Simulation summary

[PBEsol] monoclinic InGa2P2Sb (space group Cm, No. 8) (remark: doubtful: it relaxed to a cell whose proportions differ from the given one's by over 8%): theoretical band gap = 0.4 eV
[r²SCAN+SOC] YPd2Al3 (space group P6/mmm), +3% biaxial strain in the (10-10) plane, other dimensions held: theoretical band gap = 0.0 eV
[LDA] cubic intermetallic CaAu5 (space group F-43m, No. 216), using the SrAu5 cell parameters: theoretical band gap = 0.0 eV; vs measured: unstrained CaAu5 (AuBe5 type, F-43m): band gap = 0 eV (a metal, no gap)
[DD-RSH-CAM] monoclinic Lu2Zr2O7 (lutetium zirconium oxide) (space group C2/m, No. 12): theoretical band gap = 7.5 eV
[PBE0] tetragonal Zn2GeSiAs4 (space group I-4, No. 82): theoretical band gap = 2.1 eV
[DD-PBE0] 2H-molybdenum ditelluride, biaxially strained by +2% in the (0001) plane, cell otherwise fixed: theoretical band gap = 0.9 eV; vs measured: MoTe2 (P63/mmc): band gap = 1.04 eV (unstrained, layered flake in photodetector)
[HISS+SOC] trigonal Pb2Be4S3Se3 (space group P3m1, No. 156), using the Hg2Be4S3Se3 cell parameters: theoretical band gap = 0.5 eV
[TASK] RbInS2 (space group I4/mcm): theoretical band gap = 3.7 eV
[HISS] triclinic Cd8S2Te3Se3 (space group P1, No. 1): theoretical band gap = 2.0 eV
[HSE06] cubic Ca2Sn (space group Fm-3m), -1% uniaxial strain along [001]: theoretical band gap = 1.0 eV; vs measured: unstrained Ca2Sn (PbCl2 type, Pnma): band gap = 0.9 eV
[LAK] tetragonal barium calcium tungstate (space group I4/m, No. 87): theoretical band gap = 3.4 eV; vs measured: band gap = 3.6 eV (powder, diffuse reflectance)
[HSEsol] cubic Sr2LaFeO6 (strontium lanthanum iron oxide) (space group Fm-3m, No. 225) (remark: not the ground state): theoretical band gap = 2.4 eV
[vdW-DF3-opt2] rhombohedral GaAlSb2 (gallium aluminum antimonide) (space group R3m, No. 160), at 4 GPa: theoretical band gap = 0.4 eV
[PBEsol] In3AlAs2P2 (space group Fmm2): theoretical band gap = 0.6 eV
[HSE06] trigonal intermetallic CaPd2AgZn2 (space group P-3m1, No. 164): theoretical band gap = 0.0 eV
[r2SCAN] tetragonal MgLa2YN (magnesium lanthanum yttrium nitride) (space group P4/mmm, No. 123), using the MgLa2InN cell parameters: theoretical band gap = 0.0 eV